According to vdW-DF-cx, In2B2N3As (P3m1) has an energy of formation of -0.08 eV per atom.
According to hybrid DFT (HSE06), Sc6In2BN (P4/mmm) (remark: doubtful: it includes the strain energy of another functional's geometry) has an energy of formation of -0.91 eV per atom.
According to DFT (r2SCAN), Cd3MnS3Se (Amm2) has an energy of formation of -0.84 eV per atom.
According to PBEsol+DMFT, NbRu2Li (Fm-3m) has a largest lasting moment of a d shell in the paramagnet of 0.084 μB, a largest instantaneous moment of a d shell of 1.694 μB and a mass enhancement of the quasiparticles of 1.140.
At the DFT-PBEsol level, the calcium tin fluoride Ca3SnF2 (Cmcm) shows a calculated band gap of 1.01 eV.
According to DFT (r2SCAN), AlIr2Cu21 (P2/m) has an energy of formation of -0.02 eV per atom.
According to DFT (LDA), FePt6Ni (P4/mmm) (+2% biaxial strain in the (001) plane) has a density of states within about 0.2 eV of the Fermi level of 1.205 states/eV per atom, a spin polarisation near the Fermi level of -22.17 % and a largest spin moment on one atom of 3.014 μB.
At the SCAN level, Ag2CuSiO4 (I-4) shows a density of states within about 0.2 eV of the Fermi level of 0.575 states/eV per atom, a spin polarisation near the Fermi level of -99.33 % and a largest spin moment on one atom of 0.579 μB.
At the PBEsol+DMFT level, Mo2W2S7Te (P3m1) shows a calculated band gap of 0.40 eV.
At the SevenNet-l3i5 (machine-learned potential) level, C20H28Se4 (P-1) (remark: doubtful: it includes the strain energy of another functional's geometry) shows an energy of formation of -0.06 eV per atom.
At the DFT-PBEsol level, Hf3ZrSb2As2 (P-3m1) (ε_biax = -1.5% in the (10-10) plane) shows a volume of 21.0 Å³ per atom.
According to DD-r2SCANH, wurtzite ZnTe (P63mc) (-2.4% biaxial strain in the (10-10) plane) has a calculated smallest direct gap of 2.322 eV. Experiment gives ZnTe (P63mc) a band gap of 2.3 eV (nanostructure, micro-photoluminescence of single nanowires at room temperature).
According to DFT (LDA), the lithium lutetium sulfide LiLuS2 (R-3m) (ε_biax = -4.5% in the (0001) plane) has a mean electron mass of 0.35 electron masses.
According to DFT (r2SCAN), MgB2GeO6 (R-3) (under an applied pressure of 2 GPa) has a volume of 8.6 Å³ per atom.
According to DFT-PBEsol, ScTa2In4 intermetallic (I4/mmm) has a density of states within about 0.2 eV of the Fermi level of 0.486 states/eV per atom.
At the optB88-vdW level, the yttrium scandium indium nitride YSc2InN4 (Cm) (remark: doubtful: it includes the strain energy of another functional's geometry) shows an energy of formation of -1.72 eV per atom.
At the hybrid DFT (HSE06) level, rhombohedral KNbO3 shows a volume of 13.0 Å³ per atom. In experiments on KNbO3 (P4mm), the volume is 12.98 Å³/atom (diffraction).
According to r2SCAN+D3(BJ), InTe (Fm-3m) (-2% uniaxial strain along [110]) has a volume of 29.1 Å³ per atom. As measured, unstrained InTe (Fm-3m) has a volume of 29.22 Å³/atom (diffraction).
At the DFT-PBEsol level, the barium zinc oxide BaZn2O3 (Immm) (remark: without LO-TO splitting) shows a top optical phonon of 553 cm⁻¹.
According to PBEsol+DMFT, the gold rhodium oxide AuRhO2 (R-3m) (sheared by +3.6% between the [1-100] and [0001] axes) has a largest lasting moment of a d shell in the paramagnet of 0.016 μB and a largest instantaneous moment of a d shell of 1.009 μB.
According to PET-MAD-S 1.6 (machine-learned potential), Sn4N2TeSe (P-6m2) has a lowest optical phonon at the zone centre (negative if imaginary) of -75.26 cm⁻¹.
At the DFT-PBEsol level, Ta4Sb2AsP (P-3m1) shows an elastic constant C33 of 189.7 GPa, an elastic constant C44 of 117.3 GPa and a Poisson's ratio (Hill average) of 0.374.
At the DFT-PBEsol level, a sheet of Bi2O2ClBr (+2% biaxial strain in its plane) (remark: without LO-TO splitting) shows a top optical phonon of 501 cm⁻¹.
According to WC, 8H-SiC (P63mc) (-2.4% biaxial strain in the (11-20) plane) has a hole mass (harmonic mean over directions) of 0.584 m_e. Experiment gives unstrained SiC (phase not stated) a hole mass of 1 m_e.